Computed values

We ran hybrid DFT (HSE06) on BaGeOsO₆ (P312) and found that its calculated minimum direct energy gap is 1.627 eV. We ran HISS on the (100) RbLiBr₂ surface (P4/nmm) (thickness t = 10.0 Å) and found that its calculated minimum direct energy gap is 5.939 eV. When the (100) Cd₂SnGeP₄ surface (I4̄) (thickness t = 14.5 Å) is calculated with DFT (PBEsol), the calculated minimum direct energy gap is 0.959 eV. When the (010) InGa₄AlSb₆ surface (Cm) (thickness t = 13.1 Å) is calculated with DFT (r2SCAN), the calculated minimum direct energy gap is 1.345 eV. When the (111) Cs₂ThI₆ surface (Fm3̄m) (thickness t = 13.7 Å) is calculated with HSE03, the calculated minimum direct energy gap is 3.926 eV. We ran hybrid DFT (HSE06) on MgZnTe₂ (I4̄2d) and found that its calculated minimum direct energy gap is 2.696 eV. When the (100) Cs₂TlSb surface (Imm2) (thickness t = 13.8 Å) is calculated with HISS+SOC, the calculated minimum direct energy gap is 0.746 eV. When the (111) Li₂PtH₆ surface (Fm3̄m) (thickness t = 15.3 Å) is calculated with hybrid DFT (HSE06), the calculated minimum direct energy gap is 4.410 eV. When AgHg₂BSe₄ (I4̄) is calculated with HSE12, the calculated minimum direct energy gap is 0.908 eV and the orientationally averaged effective hole mass (harmonic average) is 0.194 m_e. We ran DFT (r2SCAN) on the (100) In₂AlPAs₂ surface (I4̄m2) (thickness t = 6.2 Å) and found that its calculated minimum direct energy gap is 1.119 eV. When the (110) CdTe surface (Pnma) (thickness t = 7.9 Å) is calculated with hybrid DFT (HSE06), the calculated minimum direct energy gap is 2.157 eV. When bulk CdTe (F-43m) is measured, the band gap is 1.44 eV. We ran BLYP on the (112̄0) CsCaSbCl₆ surface (P312) (thickness t = 14.0 Å) and found that its calculated minimum direct energy gap is 3.325 eV.